Simulation summary

PmPd2In in No. 225; r2SCAN; density: 9.74 g/cm³; energy above competing phases: 57 meV/atom; states at Fermi level: 0.58 per eV per atom
BaCu2 in No. 191, (0001) surface; r²SCAN+rVV10; work function: 2.11 eV
LiGaAl3P3S2 in No. 36; HSE06, on the structure from r²SCANh; electronic permittivity in HSE06: 5.93
Mo2TcSe in P4/nmm; r2SCAN; density: 9.00 g/cm³; cohesive energy: 5.08 eV/atom; states at Fermi level: 0.944 per eV per atom
CaV2O6 (calcium metavanadate) in No. 149; r²SCAN+U; bulk modulus: 40 GPa; vs expt.: CaV2O6 (C2/m): bulk modulus 49.1 GPa (powder, high-pressure synchrotron X-ray diffraction)
WAlB in Cmcm, (010) surface; r2SCAN; surface energy: 2.13 J/m2
Ag2Ti2O2(AsO4)(PO4) in No. 33; r²SCAN+rVV10; energy of formation: -2.15 eV/atom
NF3 (nitrogen trifluoride) in No. 186, (21-31) surface; r²SCAN+rVV10; surface energy: 0.09 J/m2
CsCuZnTiSe4 in No. 40; HSEsol; theoretical least direct gap: 2.62 eV; theoretical band gap with spin-orbit coupling: 2.60 eV; density: 4.68 g/cm³; energy above competing phases: 20 meV/atom
TaOCl2 (tantalum oxide dichloride) in No. 12; HSE06; theoretical band gap: 1.82 eV
Ge3SiO8 in Immm, bands: hse06, direction: fastest, kelvin: 300, field: 300, length: 50; ensemble Monte Carlo (on r²SCAN's valleys corrected by HSE06); maximum drift velocity of electrons: 2.75 10⁷ cm/s; field at which electrons reach 90% of their maximum velocity: 450 kV/cm; drift velocity of electrons at 300 kV/cm: 2.11 10⁷ cm/s; mean energy of electrons at 300 kV/cm: 0.108 eV; mean velocity of electrons over their first 50 nm at 300 kV/cm: 2.04 10⁷ cm/s; electron mobility along the field by Monte Carlo: 400 cm²/(V s)
SrB2O4 in P21/c; r2SCAN; volume: 12.3 Å³/atom; vs expt.: SrB2O4 (Pbcn): volume 12.26 Å³/atom (293 K, diffraction)
Sc3BN in No. 156; r2SCAN; energy of formation: -0.90 eV/atom
LiIr2As in No. 225; phonons alone in r²SCAN, at 300 K; mean free path of electrons at 300 K in r2SCAN: 25.6 nm
SrZn2Sb2 in No. 62, temperature: 300, carriers: electrons, doping: 19; r2SCAN; mobility of electrons at 300 K by AMSET along the second-best axis: 186 cm²/(V s); share of polar phonons in the pure crystal's scattering of electrons at 300 K: 90 %; rate at which polar phonons scatter electrons in the pure crystal at 300 K: 35.9 per ps; mobility with 10¹⁹ electrons per cm³ at 300 K by AMSET: 157 cm²/(V s); conductivity with 10¹⁹ electrons per cm³ at 300 K by AMSET: 251 S/cm; peak power factor with electrons at 300 K by AMSET along the best axis: 42.3 μW/(cm K²)
BaRh3Ga2 in No. 191; r2SCAN; phonon-limited resistivity at 300 K along the best direction: 5.88 μΩ cm; ratio of the highest to the lowest resistivity by direction: 5.42; phonon-limited resistivity at 77 K by Ziman's formula in r2SCAN: 2.46 μΩ cm; rise of the phonon-limited resistivity with temperature at 300 K in r2SCAN: 0.350 % per K; Drude lifetime of the electrons at 300 K in r2SCAN: 14.0 fs; plasma energy in r2SCAN: 5.21 eV
MnPtO4 in No. 13; HSE06, on the structure from r²SCAN+U, of the electrons alone, at long wavelengths; refractive index in HSE06: 2.924; birefringence in HSE06: 0.173
CuAu-ordered Ga0.5Al0.5As in No. 115; HSE06; least vertical distance from the electrons' band to the next, near its edge, in HSE06, up to 5 eV: 0.10 eV
Sr4Ti3TaO12 in Im-3m, double counting: following, bands: r2scan, kelvin: 600, wavelength: 5000; r²SCAN+DMFT at 600 K with no U on the anions, paramagnetic; energy of the lowest plasmon by DMFT, for the best-conducting or the mean polarisation: 1.20 eV
Ca2Y3Bi4Hf3O8 in No. 38; PBEsol; bulk modulus: 80 GPa
Sb2Te3 in P-3m1, temperature: 600, bands: hse06, carriers: electrons, doping: 19; AMSET without the carriers' screening of phonons (r²SCAN's bands fitted to HSE06's, with spin-orbit coupling); share of polar phonons in the pure crystal's scattering of electrons at 600 K: 88 %; rate at which polar phonons scatter electrons in the pure crystal at 600 K: 44.7 per ps; conductivity with 10¹⁹ electrons per cm³ at 600 K by AMSET: 239 S/cm; Seebeck coefficient with 10¹⁹ electrons per cm³ at 600 K by AMSET: -235 μV/K
Pt2TiO6 in No. 162; r²SCAN+U; energy of formation: -1.49 eV/atom
MgBe3O4 in No. 31; DD-RSH-CAM; theoretical band gap: 9.86 eV
Be2SiO4 in Pnma; Boltzmann equation in r²SCAN; share of the lattice thermal conductivity that is tunnelling between modes at 300 K by the Boltzmann equation in r2SCAN: 0.78 %; ratio of the best direction's lattice thermal conductivity to the worst's at 300 K by the Boltzmann equation in r2SCAN: 1.54; lattice thermal conductivity in r2SCAN at 300 K in the worst direction: 53.8 W/(m K); mean width of the phonons, as a share of their frequency, at 300 K by the Boltzmann equation in r2SCAN: 0.38 %; mean lattice thermal conductivity at 300 K by the Boltzmann equation in r2SCAN: 64.34 W/(m K)